Calculated properties

1. tetragonal Ba5Hf4NbN10 [P4/n]: DFT (r2SCAN) specific surface energy of the easiest face in its most favourable termination 0.45 J m⁻²
2. orthorhombic ZrFeP [Pnma]: DFT (r2SCAN) maximum local moment m_max 2.31 μB, μ0M 0.00 T, magnitude of the spin polarization at the Fermi level 0.00 %, min(E_non-FM) − EFM -74 meV per magnetic atom
3. hexagonal InTe [P6_3/mmc]: hybrid DFT (HSE06) calculated smallest valence-to-conduction band separation at the same k-point 1.08 eV, calculated band gap including spin-orbit coupling 0.89 eV; vs experimental value: InTe (P63/mmc): band gap 2.1 eV (film, 1 layer, scanning tunnelling spectroscopy), band gap 1.8 eV (film, 2 layers, scanning tunnelling spectroscopy)
4. NiAs-type PtSn [P6_3/mmc]: DFT (PBEsol) ΔHf -0.59 eV per atom; vs experimental value: formation enthalpy -117.2 kJ/mol, or -0.6071 eV/atom (298 K, direct calorimetry)
5. monoclinic CuHg8Cd7O16 [C2/m]: hybrid DFT (HSE06) mass per unit volume 8.70 g/cm³, ΔE vs. competing phases 24 meV per atom
6. Cd2NbSbO7 [Ima2]: hybrid DFT (HSE06) calculated band-gap energy 3.61 eV
7. AlBO3 [Pnma]: DFT (r2SCAN) net magnetization 0.00 Bohr magnetons per atom
8. PbTi7Si16O48 [P2]: r²SCANh net magnetization 0.00 Bohr magnetons per atom
9. monoclinic Ti3SnO8(11-1) slab [P2]: DFT (r2SCAN) γ_surf 1.18 J m⁻²
10. Al2Ti7O15 [C2/m]: DFT (r2SCAN) ΔHf -3.26 eV per atom
11. HfTaSi [I4/mmm], (112) surface: DFT (r2SCAN) electron work function 4.39 eV
12. La2Y5Hf6N15 [Cm], (111) surface: DFT (r2SCAN) γ_surf 1.93 J m⁻²
13. tetragonal K2Ca3Co8Ge8 [I4/mmm]: r²SCAN+rVV10 (remark: the magnetic order is undecided) maximum local moment m_max 0.50 μB, μ0M 0.00 T, magnitude of the spin polarization at the Fermi level 0.00 %, min(E_non-FM) − EFM -1 meV per magnetic atom
14. tetragonal Ni5SiTe2(001) slab [I4/mmm], slab: large: DFT (r2SCAN) adsorption energy E_ads of O at the r2SCAN level 2.62 eV
15. tetragonal PbSnF4 [P4/mmm]: DFT (r2SCAN) modulus of rigidity (G) 23 GPa, modulus of elasticity 63 GPa
16. In15SnSi7O36(PO4) [Pm]: r²SCANh net magnetization 0.00 Bohr magnetons per atom
17. monoclinic Mg30HgZnSe31 [Pm]: r²SCAN+rVV10 calculated band-gap energy 2.07 eV
18. triclinic Ba23Sr6CuO30 [P1]: PBE0 calculated band-gap energy 3.31 eV
19. monoclinic Sr3VO4N [P2_1/c]: hybrid DFT (HSE06) calculated smallest valence-to-conduction band separation at the same k-point 4.24 eV
20. rhombohedral SrCdO2 [R-3m]: hybrid DFT (HSE06) calculated band-gap energy 3.17 eV
21. tetragonal Tl4MoO5 [I-4], start: r²SCAN: G0W0@r²SCAN minimum direct G0W0 band gap (r2SCAN starting point) 3.62 eV, energy of the minimum direct gap above Eg in r²SCAN-based G₀W₀ 0.36 eV
22. löllingite-type RuAs2(110) slab: DFT (r2SCAN) γ_surf 1.59 J m⁻²
23. chalcopyrite GaAlAs2: hybrid DFT (HSE06) calculated band-gap energy 2.08 eV
24. rocksalt SrO [Fm-3m]: r²SCAN+rVV10 calculated band-gap energy 3.75 eV; vs experimental value: band gap 5.8 eV